r2SCAN gives the (100) LaPtGe3 surface (I4mm) (4.5 Å film) a surface energy γ of 0.84 J m-2.
optB88-vdW gives Cs2Rb2TeSe (Imma) a computed band gap of 1.65 eV.
r2SCAN predicts that a neutral Pd vacancy in PdFeCl4 (I-4) (24-atom cell, from the pure elements) has an E_f of 0.15 eV.
HSE06 predicts that the (100) surface of AgCuAl2Te4 (I-42m) (15.2 Å film) has a computed band gap of 1.29 eV.
HSE06 gives Ge substituting for Al (site 2 of 5) in In3Al5PAs7 (Cm) (1 in 15) (remark: doubtful: it includes the strain energy of another functional's geometry) a substitution energy of 2.05 eV.
PBEsol gives the (101) ZnIn8 surface (I4/mmm) (8.2 Å film) an average nearest-neighbor distance of 2.892 Å, a z_max − z_min of the slab's atomic positions of 5.892 Å and a shortest nearest-neighbor distance of 2.781 Å.
r2SCAN predicts that the (100) Y5AsSb4 surface (I4/mmm) (8.6 Å film) has an average nearest-neighbor distance of 2.965 Å, a z_max − z_min of the slab's atomic positions of 7.079 Å and a shortest nearest-neighbor distance of 2.812 Å.
BEEF-vdW gives Ba4ZrTaRu2O12 (R-3m) (remark: doubtful: it includes the strain energy of another functional's geometry) a formation energy of -2.55 eV per atom.
r2SCAN gives the (001) WCr surface (Imma) (12.8 Å film) a surface energy γ of 3.39 J m-2.
r2SCAN+SOC gives HfNb2Sb (Cmcm) a near-Fermi-level density of states (DOS, window half-width ≈ 0.4 eV) of 0.656 states/eV per atom.
vdW-DF3-opt2 gives a neutral Ru vacancy in Mg3Ru (I4/mmm) (32-atom cell) a near-Fermi-level density of states (DOS, window half-width ≈ 0.4 eV) of 0.537 states/eV per atom.
LDA predicts that V8O (P42/mnm) (remark: doubtful: it includes the strain energy of another functional's geometry) has a formation energy of -0.59 eV per atom.
r2SCAN gives a neutral Cu vacancy in La2Cu3Si (P63/mmc) (36-atom cell) a near-Fermi-level density of states (DOS, window half-width ≈ 0.4 eV) of 0.418 states/eV per atom.
r2SCAN-L predicts that a neutral yttrium antisite on the indium site in SrY3In4 (P4/mmm) (32-atom cell) has a near-Fermi-level density of states (DOS, window half-width ≈ 0.4 eV) of 0.743 states/eV per atom.
r2SCAN gives Cs2SnBr4I2 (I4/mmm) a computed band gap of 1.14 eV. Experimentally, Cs2SnBr4I2 (alloy, Fm-3m) has an optical gap of 1.63 eV (film, UV-vis-NIR absorption edge).
WC gives the (110) RuCo4Ni surface (Amm2) (5.3 Å film) a magnetic moment of 1.41 Bohr magnetons per atom.